crystal & space group & case & functional & remark & calculated smallest direct gap [eV] & experiment \\
\hline
cubic ZrAuIn & F-43m & - & LDA & - & 0.538 & - \\
trigonal Ga2AlN3 & P3m1 & uniaxially strained by +2% along [0001] & LDA & - & 2.208 & Ga2AlN3 (alloy, P63mc): band gap 4.09 eV (film, photoluminescence peak) \\
orthorhombic GaAl2N3 & Immm & - & HSE06 & - & 4.278 & GaAl2N3 (alloy, P63mc): band gap 4.87 eV (film, optical transmittance and reflectance) \\
GaAl2B2N5 & R3m & - & HSE06 & - & 5.029 & - \\
tetragonal LiGaS2 & P-4m2 & - & HSE06 & - & 3.429 & LiGaS2 (Pna21): band gap 4.15 eV \\
rhombohedral InAl4PAs4 & R3m & (0001) biaxial strain, ε = +2% & PBEsol & - & 0.953 & - \\
hexagonal W2TiMoTe8 & P-6m2 & uniaxially strained by +0.75% along [11-20] & HISS & doubtful & 0.990 & - \\
HP3-SiS2 & - & - & HSE06 & - & 4.350 & - \\
V4Co4SiGe3 & P-43m & - & GW (G₀W₀@PBEsol) & - & 1.318 & - \\
hexagonal RbZnP & P63/mmc & - & SCAN & - & 1.091 & - \\
tetragonal BeCu2SiS4 & I-42m & - & PBEsol & - & 1.585 & - \\
trigonal GaBP2 & P3m1 & - & r2SCAN & - & 0.762 & - \\
rhombohedral Na2TaBiO6 & R3 & (10-10) biaxial strain, ε = +1.6% & r2SCAN & - & 1.865 & - \\
rhombohedral KLaIn2I6 & R3 & - & r2SCANh & - & 3.397 & - \\
wurtzite GaN & P63mc & [11-20], [1-100] shear strain component = +4.5% & HSE06 & - & 3.055 & unstrained GaN (hexagonal, P63mc): band gap 3.4 eV \\
delta-TaNO & - & (001) biaxial strain, ε = +1.5% & PBEsol & - & 1.801 & unstrained TaNO (C2/m): smallest direct gap 2.59 eV (powder, optical) \\
3R-AgAlO2 & - & at a pressure of 1.5 GPa & mTASK & - & 3.926 & - \\
α-CdP2 & - & (001) biaxial strain, ε = -1.2% & TASK & - & 2.349 & unstrained CdP2 (P43212): band gap 2.02 eV (single crystal, 293 K) \\
tetragonal CsZn4BiAs2 & P4/mmm & at a pressure of 2 GPa & HSE06 & doubtful & 0.243 & - \\
monoclinic Y6C3Se2S & C2/m & - & HSE06 & - & 0.816 & - \\
monoclinic Mo2S2SeTe & Cm & (100) biaxial strain, ε = +1% & HSEsol & - & 1.680 & - \\
orthorhombic tridymite (SiO2) & C2221 & uniaxially strained by -3% along [001] & mBJ & - & 9.050 & unstrained SiO2 (P42/mnm): optical gap 8.75 eV (single crystal, 290 K, optical absorption threshold) \\
orthorhombic BSe & Fmm2 & - & rev-vdW-DF2 & - & 2.967 & - \\
cubic YSeCl & F-43m & - & rSCAN & - & 2.831 & - \\